{"formula": "oxygen vacancy (V_O) close to the interface between amorphous SiO2 and amorphous InGaZnO4", "case": "a-InGaZnO4 side, 0.7 Å from interface 2, local coordination 1 In + 1 Si + 1 Zn", "xc": "HSE06", "remark": "one site in one model", "net spin polarization N↑ − N↓ in charge state 0 [Bohr magnetons]": 0.00, "shortest Si–In separation across the vacancy, charge state 0 [angstrom]": 2.72}
{"formula": "ruthenium monoaluminide", "sg": "Pm-3m", "xc": "PBEsol on rescaled r2SCAN geometries", "heat of formation [eV atom⁻¹]": -0.63, "experimental value": "formation enthalpy -124.1 kJ/mol (powder, direct synthesis calorimetry)"}
{"formula": "surface reaction SiH3SiH2(a) → SiH3(a) + SiH2(a) on (Sc,Si)-terminated ScSi(010) in the c < a < b axis convention", "xc": "harmonic transition-state theory on RPBE//rev-vdW-DF2", "remark": "the program warned about an electronic state", "log10 of the site-normalized backward rate constant in s⁻¹ at unit coverages, 300 °C": 3.9}
{"formula": "antipolar orthorhombic (Pbca) HfO2 with Ce on 6.25% of the cation sites", "case": "clamped to the polar phase's (001) plane at -1% biaxial strain, in its own lowest orientation, one quasi-random Hf30Ce2O64 cell", "xc": "r2SCAN+rVV10", "remark": "not checked against measurements", "smallest of the three pseudocubic lattice parameters [angstrom]": 4.996, "intermediate axis length of the pseudocubic unit cell [angstrom]": 5.099, "largest pseudocubic lattice parameter [angstrom]": 5.199}
{"formula": "gaseous Co(C10H20N3S2)3 (C10H20N3S2 has SMILES CCN(CC)C(=S)N=C([S-])N(CC)CC)", "case": "from the crystal with space group P21/c, 4 formula units per primitive cell", "xc": "rev-vdW-DF2", "dipole moment magnitude [D]": 3.55, "Co-S bond length (avg.) [angstrom]": 2.240}
{"formula": "bilayer α-In2Se3 (tetrahedral sides facing each other) sliding from AcBbA BcCaB to AcBbA CaAbC stacking", "case": "0.5 GPa pressure applied perpendicular to the layers, first letter is the lowest site, anion sites in capitals", "xc": "LDA", "remark": "the same calculation in r2SCAN+rVV10 missed its lab check; a layer's own planes slip at some shifts, so it may keep its form only by symmetry", "shear domain wall thickness in the FK model [nm]": 2.89}
{"formula": "gas-phase electron–SiF4(NH3) collision process yielding the SiF3(NH3)⁺ fragment ion, a neutral F atom and 2 free electrons", "xc": "r2SCAN-D4//ωB97X-D3(BJ)", "remark": "not checked against measurements", "reaction threshold energy from thermochemistry at 0 K [eV]": 12.32}
{"formula": "the gas-phase reaction Ge(NH2)2(NMe2)2 → Ge(NH2)(NMe2)2 + NH2", "xc": "ωB97M-V//PBE0-D3(BJ)", "remark": "not checked against measurements", "bond dissociation energy at 298 K (as an enthalpy) [kJ/mol]": 361.8, "ΔG_rxn at 298 K and 1 bar [kJ/mol]": 310, "ΔG_rxn at 500 K and 1 bar [kJ/mol]": 274, "ΔG_rxn at 700 K and 1 bar [kJ/mol]": 238}
{"formula": "gas-phase reaction AsCl2I → AsCl2 + I", "xc": "a collision-limit estimate on r2SCAN-D4//PBE0-D3(BJ)", "remark": "not checked against measurements", "upper-limit estimate of log10(k_∞ / s⁻¹) at T = 200 °C": -4.5, "upper-limit estimate of log10(k_∞ / s⁻¹) at T = 300 °C": -0.9, "upper-limit estimate of log10(k_∞ / s⁻¹) at T = 400 °C": 1.7}
{"formula": "TiO2 in the rutile structure", "case": "(100) film strained 50% of the way to the lattice of IrO2, space group P42nm, the ideal rutile cell's axes, single domain at 0 K and fixed strain", "xc": "LDA", "remark": "the same calculation in r2SCAN+rVV10 missed its lab check; functionals give different space groups; the cell is polar, so this may be a frozen ferroelectric's response; undoped rutile TiO2 comes out much too soft", "secant permittivity along the film normal between ±1 MV/cm": 189, "out-of-plane induced polarization at 1 MV/cm [μC/cm2]": 16.62, "volumetric energy storage density (ESD) at 1 MV/cm applied across the film thickness [J/cm³]": 8.92}
{"formula": "gaseous Pd(allyl)", "case": "name: (allyl)palladium", "xc": "ωB97M-V without VV10//ωB97X-D3(BJ)", "permanent electric dipole moment [D]": 1.15}
{"formula": "SiO2(101) (α-cristobalite, 4.9 single silanols/nm²)", "case": "band of the bend of OH bonded to Si (mixed with the motion of the slab's own bonds; Si-O stretch of OH bonded to Si; the higher in wavenumber of 2 such; 5 modes per cell) at the reacting site before the step O-H* + MoOCl4 → O-MoOCl3* + HCl, lateral cell size 1.6 nm²", "xc": "r2SCAN+rVV10", "remark": "such values missed their lab check in r2SCAN+rVV10", "intensity-weighted average harmonic wavenumber [cm⁻¹]": 965, "harmonic vibrational frequency upon H-to-D isotopic substitution [cm⁻¹]": 720}